* YInSe3 (P21/m), (100) surface, 13.9 Å film: HLE16 valence band maximum below the vacuum level 6.88 eV
* tetragonal NaZnAsO₄ (sodium zinc arsenate) (I-4, tetragonal), (100) surface plane, film 10.2 angstroms in thickness: HSE06 valence band maximum below the vacuum level 8.11 eV
* TaOI2 (C2/m), sheet, 2 layers: r2SCAN+rVV10 valence band maximum below the vacuum level 5.25 eV
* tetragonal V₂ZrCaO₈ (100) (I-4m2, tetragonal), film 10.5 angstroms in thickness: r2SCAN+D3(BJ)-ATM valence band maximum below the vacuum level 7.68 eV
* tetragonal AgBaSF (100) (P4/nmm, tetragonal), film 8.4 angstroms in thickness: PBEsol valence band maximum below the vacuum level 4.02 eV
* monoclinic CdCs₂AsH (010) (P2₁/m, monoclinic), film 4.5 angstroms in thickness: TASK valence band maximum below the vacuum level 2.47 eV
* SrSbS2I (P21/m), (010) surface, 13.1 Å film: HSE06 valence band maximum below the vacuum level 5.47 eV
* monoclinic ordered Sn₀.₂Ge₀.₈Te (010) (Cm, monoclinic), film 4.2 angstroms in thickness: rev-vdW-DF2 valence band maximum below the vacuum level 4.41 eV
* monoclinic ordered SnS₀.₂Se₀.₈ (100) (C2/m, monoclinic), film 6.0 angstroms in thickness: PBEsol valence band maximum below the vacuum level 4.77 eV
* tetragonal ordered PbSe₀.₇₅Te₀.₂₅ (110) (P4/mmm, tetragonal), film 15.5 angstroms in thickness: HSE06 valence band maximum below the vacuum level 4.70 eV
* SnCu₂Br₆, neutral Br monovacancy in a sheet, 36-atom supercell: HSE06 valence band maximum below the vacuum level 6.37 eV
* HfSn2S6 (P-31m), sheet, 1 layer: LDA valence band maximum below the vacuum level 6.93 eV
* orthorhombic CdMg₂S₂Se (100) (Cmc2₁, orthorhombic), film 18.5 angstroms in thickness: PBEsol valence band maximum below the vacuum level 6.20 eV
* monoclinic SrO₂ (strontium peroxide) (C2/c, monoclinic), (010) surface plane, film 3.8 angstroms in thickness: r2SCAN valence band maximum below the vacuum level 4.73 eV
* monoclinic Mn₂PbI₆ (C2/m, monoclinic), sheet, 1L: LDA valence band maximum below the vacuum level 5.63 eV
* NaBeP (P-6m2), (11-20) surface, 9.1 Å film: LDA valence band maximum below the vacuum level 4.08 eV
* orthorhombic Ti₂N₂S (010) (Cmc2₁, orthorhombic), film 8.9 angstroms in thickness: PBEsol valence band maximum below the vacuum level 5.36 eV
* Mo₂VCsO₈, (10-10) film, thickness: approx. 15 Å: HSE06 valence band maximum below the vacuum level 4.83 eV
* orthorhombic AgYBaSe₃ (110) (Cmcm, orthorhombic), film 12.1 angstroms in thickness: HSE12s valence band maximum below the vacuum level 5.28 eV
* KZnP (P63/mmc), (11-20) surface, 8.1 Å film: r2SCAN valence band maximum below the vacuum level 3.88 eV
* tetragonal Bi₂SnCd (110) (I-42d, tetragonal), film 7.1 angstroms in thickness: r2SCAN valence band maximum below the vacuum level 4.43 eV
* ZrS2 (P21/m), (100) surface, 9.6 Å film: optB88-vdW valence band maximum below the vacuum level 6.25 eV [lab value: ZrS2 (P-3m1): ionisation energy 6.9 eV (single crystal, (001) face, photoemission threshold)]
* monoclinic AlCuSTe (010) (Cc, monoclinic), film 15.9 angstroms in thickness: PBEsol valence band maximum below the vacuum level 5.28 eV
* ordered Sb₂Se₁.₅Te₁.₅, sheet: PBEsol (remark: doubtful) valence band maximum below the vacuum level 5.13 eV
* triclinic InSeO₃F (001) (P-1, triclinic), film 13.0 angstroms in thickness: r2SCAN valence band maximum below the vacuum level 7.31 eV
* tetragonal CuBaPS₄ (100) (I-4, tetragonal), film 16.9 angstroms in thickness: HISS valence band maximum below the vacuum level 6.08 eV
* rhombohedral NiMgO₃ (0001) (R-3, rhombohedral), film 18.0 angstroms in thickness: HSE06 (remark: doubtful: the cell may not be fully relaxed) valence band maximum below the vacuum level 8.51 eV
* tetragonal Sn₄CdTe₅ (110) (I4, tetragonal), film 13.9 angstroms in thickness: PBEsol valence band maximum below the vacuum level 4.19 eV
* ordered Mg₀.₅Hg₀.₅I, (11-20) film, ~8 Å thick, indexed on the ordered crystal's axes, outermost I replaced by Br: HSE06+D3(BJ) valence band maximum below the vacuum level 5.38 eV
* tetragonal NaFrH₂ (100) (P4/nmm, tetragonal), film 13.5 angstroms in thickness: MS-PBEl valence band maximum below the vacuum level 3.73 eV
* BeHgZn2S4 (R3m), (11-20) surface, 5.6 Å film: PBEsol valence band maximum below the vacuum level 6.06 eV
* orthorhombic NaO (sodium peroxide) (Cmce, orthorhombic), (110) surface plane, film 4.3 angstroms in thickness: PBEsol+D3 valence band maximum below the vacuum level 2.69 eV